Crystal, Symmetry, Case, Functional, Remark, Result, measured
Lu3AgO6, P-1, -, HSE06, without LO-TO splitting, highest Γ-point phonon frequency 638 cm-1, -
Pd2SiGeS8, P-1, -, DSH, -, calculated energy gap 1.2 eV, -
CaFe2Si2, No. 139, -, PET-OMat-S (machine-learned potential), doubtful: it relaxed to a cell whose proportions differ from the given one's by over 8%; without LO-TO splitting, highest Γ-point phonon frequency 394 cm-1, -
MgGeS2, No. 166, -, AM05, -, volume 19 Å^3/atom, -
Fr3CsPt2H4, No. 38, "biaxially strained by +3% in the (100) plane, cell otherwise fixed", r2SCAN, -, wavenumber of the lowest-lying optical phonon at the Brillouin zone centre (negative if imaginary) 14.78 cm-1, -
MnHgS2, No. 26, -, HSE06, not the ground state, highest spin magnetic moment among all atomic sites 4.506 μ_B, -
Ta2MnVPt4, No. 65, -, LDA, -, total magnetic moment per atom 0.3 Bohr magnetons per atom, -
AgAlO2, P63/mmc, +3% uniaxial strain along [0001], PBEsol+D3(BJ), without LO-TO splitting, highest Γ-point phonon frequency 776 cm-1, "unstrained AgAlO2 (3-layer polytype, R-3m): highest zone-centre phonon = 711 cm⁻¹ (powder, Raman)"
K3Br2Cl, No. 63, -, r2SCAN, -, total (electronic + ionic) dielectric constant 5, -
Hf2Ti3Rh, No. 166, -, PBEsol, -, N(E) within ~0.2 eV of E_F 1.239 states/eV per atom; G_Hill 52.94 GPa; Hill-averaged Young's modulus 141.2 GPa; elastic modulus C11 208.4 GPa; elastic modulus C12 97.21 GPa; elastic modulus C13 106.2 GPa, -
Ba2IrH5, No. 107, -, r2SCAN, without LO-TO splitting, highest Γ-point phonon frequency 1950 cm-1, -
BeAgVO4, I-4, -, DD-RSH-CAM, -, calculated energy gap 5.2 eV, -
InAg2Sb, No. 47, -, HSE06, -, N(E) within ~0.2 eV of E_F 0.342 states/eV per atom, -
Ca3SeC3, No. 187, -, SG4, -, "wavenumber of the lowest-lying optical phonon at the Brillouin zone centre (negative if imaginary) 80.40 cm-1; relative permittivity ε_r (electronic contribution, averaged over directions) 5.923; mean long-wavelength refractive index 2.434", -
Al4NAs3, No. 38, -, r2SCAN, without LO-TO splitting, highest Γ-point phonon frequency 555 cm-1, -
Mg2AsP7, P1, -, PBEsol, -, volume 20 Å^3/atom, -
GeTe2, No. 43, +3% (001) biaxial strain, PET-OMat-S+D3(BJ) (machine-learned potential), -, strain energy 5.757 meV per atom; ⟨σ_∥⟩ (tension positive) 0.839 GPa, -
Sr3CaPt6Cu2, No. 160, -, PBEsol, -, v_L (polycrystal) 3.987 km s⁻¹; transverse wave speed c_T in a polycrystalline solid 2.074 km s⁻¹; elastic-constant Debye temperature T_D 260.7 K, -
Zn2PbSeS3, No. 8, at the lattice parameters of Zn2SnSeS3, r2SCAN, -, calculated energy gap 0.7 eV, -
AgTi4, No. 139, -, EAM (force field), without LO-TO splitting, highest Γ-point phonon frequency 270 cm-1, -
GdScO2, No. 166, pressure: 12 GPa, HISS, -, wavenumber of the lowest-lying optical phonon at the Brillouin zone centre (negative if imaginary) 140.0 cm-1, -
RbSnAlF6, No. 1, -, RS-DDH, -, calculated energy gap 7.8 eV, -
AgGaGeSe4, I-4, +1.2% uniaxial strain along [100], r2SCAN, without LO-TO splitting, highest Γ-point phonon frequency 273 cm-1, -
FrBiCl6, No. 148, -, r2SCAN, -, ΔE_f -1.1 eV per atom, -